{"formula": "Cu3GaS4", "sg": "I-42m", "xc": "DFT (PBEsol)", "intrinsic resistivity at 300 K [μΩ-cm]": 25.4}
{"formula": "Pb5ZnSe2Te4", "sg": "P3m1", "xc": "r²SCAN0", "mean atomic volume [Å3/atom]": 40.0}
{"formula": "HfAuCu4", "sg": "F-43m", "case": "+1% isotropic strain within the (001) plane", "xc": "DFT (PBEsol)", "minimum optical phonon frequency ω_min at the Γ point (imaginary modes negative) [cm-1]": 97.47}
{"formula": "BaPdZn2Si", "sg": "I4mm", "case": "+1.5% shear strain between [110] and [001]", "xc": "rVV10", "density of states within about 0.2 eV of the Fermi energy [states/eV per atom]": 0.469, "strain energy Es [meV atom⁻¹]": 0.459, "tangential stress [GPa]": 0.463}
{"formula": "tantalum(V) oxide", "sg": "C2/m", "case": "-1% isotropic strain within the (100) plane", "expt.": "unstrained Ta2O5 (Amm2): band gap = 4.0 eV (powder, diffuse reflectance)", "xc": "r2SCAN meta-GGA", "computed smallest valence-to-conduction band gap at the same k-point [eV]": 3.857}
{"formula": "Mg2CdZnS4", "sg": "P-4m2", "xc": "r2SCAN meta-GGA", "E_f [eV per atom]": -1.28}
{"formula": "Ga2Al2As3Sb", "sg": "Cmm2", "case": "+2% axial strain in the [010] direction", "xc": "DFT (PBEsol)", "strain energy Es [meV atom⁻¹]": 2.856, "axial stress under uniaxial loading (tensile positive) [GPa]": 1.871}
{"formula": "ZnSe", "sg": "Fm-3m", "xc": "mBEEF", "density of states within about 0.2 eV of the Fermi energy [states/eV per atom]": 0.284, "⟨vF⟩ [10⁵ m/s]": 3.961}
{"formula": "WMnNiAl", "sg": "F-43m", "case": "under +4.5% shear between [001] and [110]", "xc": "rev-vdW-DF2", "density of states within about 0.2 eV of the Fermi energy [states/eV per atom]": 1.171, "⟨vF⟩ [10⁵ m/s]": 2.471, "strain energy Es [meV atom⁻¹]": 9.129, "tangential stress [GPa]": 5.124}
{"formula": "ordered Ge0.5Si0.5C", "sg": "R3m", "case": "+1% axial strain in the [0001] direction", "xc": "GFN1-xTB (tight binding)", "strain energy Es [meV atom⁻¹]": 1.422, "axial stress under uniaxial loading (tensile positive) [GPa]": 3.696}
{"formula": "MnGaSi", "sg": "I4/mmm", "case": "+2% isotropic strain within the (001) plane", "xc": "HISS", "computed band gap [eV]": 0.00}
{"formula": "W2V2CN3", "sg": "Pm", "xc": "MS-B86bl", "density of states within about 0.2 eV of the Fermi energy [states/eV per atom]": 0.392}
{"formula": "Ni5AuSn6", "sg": "R-3", "xc": "PET-OMat-S (machine-learned potential)", "remark": "without LO-TO splitting", "top zone-centre optical mode [cm-1]": 245}
{"formula": "Mg4BiPN6", "sg": "Cm", "xc": "r2SCAN meta-GGA", "minimum optical phonon frequency ω_min at the Γ point (imaginary modes negative) [cm-1]": 150.4, "direction-averaged optical dielectric constant": 5.187, "isotropically averaged refractive index n(λ → ∞)": 2.277}
{"formula": "V3PtS3Se5", "sg": "P3m1", "xc": "DFT-LDA", "density of states within about 0.4 eV of the Fermi energy [states/eV per atom]": 0.629, "spin polarization ratio near the Fermi energy [%]": 40.38, "largest atomic spin magnetic moment [Bohr magnetons]": 1.070}
{"formula": "RbCsGaF5", "sg": "Pmmm", "xc": "DFT-LDA", "mean atomic volume [Å3/atom]": 18.7}
{"formula": "Mg2SbN", "sg": "R-3m", "xc": "HSE06 hybrid DFT", "E_f [eV per atom]": -0.59}
{"formula": "MgLu3O", "sg": "Pm-3m", "xc": "HSE06 hybrid DFT", "density of states within about 0.2 eV of the Fermi energy [states/eV per atom]": 0.448, "G_VRH [GPa]": 51.71, "Young's modulus E in the Hill approximation [GPa]": 126.3, "C11 [GPa]": 129.2, "C12 [GPa]": 48.63, "C44 [GPa]": 61.13}
{"formula": "cadmium(II) sulfide", "sg": "P3121", "xc": "HISS", "remark": "doubtful: this method may have relaxed the cell to another structure than the given one", "minimum optical phonon frequency ω_min at the Γ point (imaginary modes negative) [cm-1]": 19.83}
{"formula": "KHSe", "sg": "I4mm", "xc": "rev-vdW-DF2", "mean atomic volume [Å3/atom]": 27.5}
{"formula": "MgY2SnN4", "sg": "I-42m", "xc": "HSE06 hybrid DFT", "C13 [GPa]": 107.0, "C33 [GPa]": 136.4, "C44 [GPa]": 54.83, "Poisson's ratio from the Hill-averaged bulk and shear moduli": 0.355, "longitudinal wave velocity of the polycrystalline aggregate [km s⁻¹]": 5.916, "isotropic aggregate VS [km s⁻¹]": 2.808}
{"formula": "ordered RhCd0.5Zn1.5", "sg": "Cmmm", "xc": "DFT (PBEsol)", "mean atomic volume [Å3/atom]": 14.2}
{"formula": "germanium disulphide", "sg": "I-42d", "case": "+3% isotropic strain within the (001) plane", "xc": "HSE06 hybrid DFT", "remark": "without LO-TO splitting", "top zone-centre optical mode [cm-1]": 410}
{"formula": "strontium hexafluorozirconate", "sg": "Fm-3m", "xc": "DFT (PBEsol)", "compression modulus [GPa]": 51}